When CuNa4KO2Se (P4/mmm) ([001] axis strained by +3%, remaining dimensions unchanged) is calculated with r2SCAN+rVV10, the strain energy per atom is 5.065 meV atom⁻¹ and the applied uniaxial stress (σ > 0 for tension) is 2.497 GPa. We ran PBEsol on NaAuCdSiS2Se2 (P1) and found that its directionally averaged hole effective mass (harmonic mean) is 1.914 m₀. We ran optB88-vdW on Zn6CuMn (P4/mmm) and found that its mean density of states in a window of roughly ±0.2 eV centred on E_F is 0.334 states/eV per atom, its spin polarisation near the Fermi level is -23.13 % and its maximum site-projected spin moment is 2.923 Bohr magnetons. We ran HSE06 on Ga2SbSe (P4/mmm) (remark: doubtful) and found that its mean Fermi velocity ⟨v_F⟩ is 10.70 10⁵ m/s. We ran PBEsol on GaB3Sb2As2 (Cm) ([010] axis strained by +2%, remaining dimensions unchanged) and found that its frequency of the lowest Γ-point optical mode (negative values denote imaginary frequencies) is 29.83 cm-1. We ran r²SCAN on InGa3P2Bi2 (Amm2) and found that its mean density of states in a window of roughly ±0.2 eV centred on E_F is 0.038 states/eV per atom. When V6PbBa2O18 (C222) is calculated with N12 (remark: doubtful: the cell and its end members may not have kept one structure), the E_mix (ref. BaV2O6 and PbV2O6, both C222) is 5.211 meV atom⁻¹. When AlCuV (I4mm) is calculated with PBEsol, the bulk elastic modulus is 159 GPa. When Sn2CdBeAs4 (I-4) is calculated with r²SCAN, the average volume per atom is 25.2 A^3/atom. When Al5Ga2As2Sb5 (R3m) ([0001] axis strained by +2.4%, remaining dimensions unchanged) is calculated with Hartree-Fock, the strain energy per atom is 6.969 meV atom⁻¹ and the applied uniaxial stress (σ > 0 for tension) is 3.225 GPa. We ran WC on CuAl (Cm) and found that its average volume per atom is 13.2 A^3/atom. In the lab, CuAl (C2/m) shows a volume of 14.03 Å³/atom (diffraction). We ran LDA on AuRhPt2Ba2B4 (C222) and found that its mean density of states in a window of roughly ±0.2 eV centred on E_F is 0.330 states/eV per atom.